Calculated properties

r2SCAN meta-GGA predicts that a tungsten dopant on a tantalum site in Ba2LuTaO6 (barium lutetium tantalate) in Fm-3m (on 1 of 4 sublattice sites) has a length of lattice vector a of 8.373 Å, an avg. dopant–NN distance (6 neighbors) of 1.975 Å and a volumetric strain based on volume per atom of -0.432 %. r2SCAN meta-GGA gives Sr3MgIn in Cmcm a length of lattice vector a of 5.846 Å, a b of 22.71 Å, a lattice parameter c of 5.844 Å, a density ρ of 3.441 g/cm³, a mean nearest-neighbour distance of 3.536 Å and a shortest nearest-neighbor distance of 3.531 Å. r2SCAN meta-GGA gives an indium dopant on a zinc site in ordered Cd0.5Zn0.5Te in R3m (on 1 of 7 sublattice sites) a length of lattice vector a of 4.527 Å, a lattice parameter c of 22.11 Å, an avg. dopant–NN distance (4 neighbors) of 2.954 Å and a volumetric strain based on volume per atom of 2.755 %. r2SCAN meta-GGA predicts that Pb4SSeTe2 in Pmmm has a length of lattice vector a of 4.473 Å, a b of 6.335 Å, a lattice parameter c of 8.954 Å, a density ρ of 7.821 g/cm³, a mean nearest-neighbour distance of 3.145 Å and a mean nearest-neighbour (NN) distance of lead for a coordination number of 6 of 3.166 Å. r2SCAN meta-GGA gives Pb2CdSe2Te in Immm a length of lattice vector a of 4.340 Å, a b of 6.145 Å, a lattice parameter c of 13.00 Å, a density ρ of 7.779 g/cm³, a mean nearest-neighbour distance of 3.001 Å and a shortest nearest-neighbor distance of 2.915 Å. r2SCAN meta-GGA predicts that ordered Zr0.5Ti0.5Pd in P4/mmm has a length of lattice vector a of 3.111 Å, a lattice parameter c of 7.042 Å, a density ρ of 8.576 g/cm³, a mean nearest-neighbour distance of 2.741 Å and a mean nearest-neighbour (NN) distance of titanium for a coordination number of 8 of 2.658 Å. r2SCAN meta-GGA predicts that Ag7Al3 intermetallic in Pmm2 has a length of lattice vector a of 2.937 Å, a b of 4.014 Å, a lattice parameter c of 14.22 Å, a density ρ of 8.277 g/cm³, a mean nearest-neighbour distance of 2.778 Å and a shortest nearest-neighbor distance of 2.703 Å. DFT (PBEsol) gives HoAuPb in F-43m a length of lattice vector a of 6.785 Å, a density ρ of 12.10 g/cm³, a mean nearest-neighbour distance of 2.938 Å and a shortest nearest-neighbor distance of 2.938 Å. Experimentally, it has a = 6.718 Å (diffraction). r2SCAN meta-GGA gives a fluorine dopant on a nitrogen site (site 4 of 4) in molybdenum chromium nitride (Mo7CrN8) in P3m1 (12.5% F doping) a length of lattice vector a of 5.694 Å, a lattice parameter c of 5.740 Å, an avg. dopant–NN distance (6 neighbors) of 2.330 Å and a volumetric strain based on volume per atom of 2.489 %. DFT (PBEsol) gives lanthanum iron germanide (La2FeGe4) in Amm2 a length of lattice vector a of 4.238 Å, a b of 4.326 Å and a lattice parameter c of 16.21 Å. r2SCAN meta-GGA gives N substituting for S in Hf2CS in R3m (25% N) a length of lattice vector a of 3.336 Å, a lattice parameter c of 17.73 Å, an avg. dopant–NN distance (6 neighbors) of 2.494 Å and a volumetric strain based on volume per atom of -4.080 %. DFT (PBEsol) gives Sn substituting for Sb in KLi2Sb in R3m (1 in 8) a length of lattice vector a of 4.760 Å, a lattice parameter c of 18.27 Å, an avg. dopant–NN distance (6 neighbors) of 2.808 Å and a volumetric strain based on volume per atom of 0.490 %.